[PBEsol] In5GaPAs5 [P3m1], germanium on the arsenic site (site 2 of 5), 1-in-15 replacement: lattice constant a = 4.234 Å, lattice constant c = 20.72 Å, mean distance from the doped site to its 4 nearest neighbours = 2.583 Å, change in volume per atom = -0.040 %
[PBE] Ag5Pb2O6 [P-31m], arsenic on the lead site, 25% As doping: lattice constant a = 6.059 Å, lattice constant c = 6.277 Å, mean distance from the doped site to its 6 nearest neighbours = 1.908 Å
[PBE] KZnP [P63/mmc], ε_biaxial = -1%, strain plane (0001): lattice constant a = 4.053 Å, lattice constant c = 10.33 Å [observed: unstrained KZnP (P63/mmc): a = 4.09, c = 10.14 Å (diffraction)]
[PBE] L12 NbRu3 [Pm-3m]: lattice constant a = 3.893 Å, density = 11.15 g/cm³, mean distance to the nearest neighbour = 2.752 Å, shortest distance between two atoms = 2.752 Å
[PBEsol] MgCdZn3Se5 [R3m]: lattice constant a = 4.081 Å, lattice constant c = 50.48 Å, density = 4.981 g/cm³, mean distance to the nearest neighbour = 2.472 Å, shortest distance between two atoms = 2.432 Å
[r2SCAN+D3(BJ)] NbSnS3Se [Cm], antimony on the sulfur site (site 5 of 6), 1-in-18 replacement: lattice constant a = 13.16 Å, lattice constant b = 3.584 Å, lattice constant c = 13.60 Å, mean distance from the doped site to its nearest neighbour = 2.474 Å, change in volume per atom = 2.184 %
[PBE+D3(BJ)] MgPb3I8 [P2/m]: lattice constant a = 6.933 Å, lattice constant b = 4.407 Å, lattice constant c = 15.64 Å, density = 5.772 g/cm³, mean distance to the nearest neighbour = 3.102 Å, β of the conventional cell = 90.98 °
[r2SCAN] MgCd2SeTe2 [P3m1], bromine on the selenium site, 1-in-4 replacement: lattice constant a = 4.580 Å, lattice constant c = 10.99 Å, mean distance from the doped site to its 4 nearest neighbours = 2.915 Å, change in volume per atom = 2.722 %
[PBE+D3(BJ)] WMoS2Se2 [P-6m2], bismuth on the molybdenum site, 1-in-4 replacement: lattice constant a = 3.322 Å, lattice constant c = 12.20 Å, mean distance from the doped site to its 6 nearest neighbours = 2.639 Å, change in volume per atom = 5.183 %
[PBEsol] AlGaF6 [P4/mmm]: lattice constant a = 5.264 Å, lattice constant c = 3.741 Å
[PBE+D3(BJ)] SrSnNCl [R3m]: lattice constant a = 3.673 Å, lattice constant c = 22.88 Å
[PBE] HfZr3Au6In6 [I-42m], tin on the indium site (next to 4 Au, 2 Hf, 4 In and 2 Zr), 8.33% Sn doping: lattice constant a = 6.072 Å, lattice constant c = 17.79 Å, mean distance from the doped site to its 12 nearest neighbours = 3.108 Å, change in volume per atom = 0.129 %